First-principles data

With LDA, we obtain for Sn2GeSeTe2 (P3m1) a theoretical band gap of 0.23 eV.

Calculations on a nanosheet of Hf4S3Te3Se2 (under an in-plane biaxial strain of +2%) with PBEsol yield a theoretical band gap of 0.00 eV.

Calculations on SnHfPb2O6 (P4/mmm) with PBEsol yield a theoretical band gap of 2.41 eV.

Calculations on CoSbS (P2_13) (-2.4% equibiaxial strain in (001)) with GW (G₀W₀@PBE) yield a theoretical band gap of 0.78 eV. Experimentally, unstrained CoSbS (Pbca) has a band gap of 0.62 eV (single crystal, 10 K, absorption edge in optical conductivity).

Calculations on Au3Y3Sb4 (I-43d) (ε_biax = +2.4% in the (001) plane, all other strains zero) with HSE06@PBE yield a theoretical band gap of 0.94 eV.

Calculations on AlLu2YN4 (R3m) with r²SCAN+SOC yield a theoretical band gap of 0.56 eV.

Calculations on Sn4AgAuCu4 (Pm) (at the lattice parameters of Pd4AuAgSn4) with optB88-vdW yield a theoretical band gap of 0.00 eV.

Calculations on 2H-AgCoO2 (P63/mmc) (+2.25% biaxial strain in the (0001) plane) with HSE06 (remark: doubtful: the step to a band edge, which was taken from another method's bands, may not hold here) yield a theoretical band gap of 2.62 eV.

With PBEsol, we obtain for monoclinic Ag2CO3 (uniaxially strained by -2.4% along [010], zero transverse strain) a theoretical band gap of 0.47 eV. Experiment gives unstrained Ag2CO3 (monoclinic, P21/m) a band gap of 2.5 eV.

Calculations on RuB2 (Pmmn) with PBE yield a theoretical band gap of 0.00 eV. As measured, RuB2 (Pmmn) has a band gap of 0 eV (a metal, no gap).

With r2SCAN, we obtain for ordered AlP0.5As0.5 (P3m1) a theoretical band gap of 2.08 eV.

Calculations on SnZrSr2O6 (I4/m) (+0.75% equibiaxial strain in (001)) with vdW-DF-cx yield a theoretical band gap of 3.90 eV.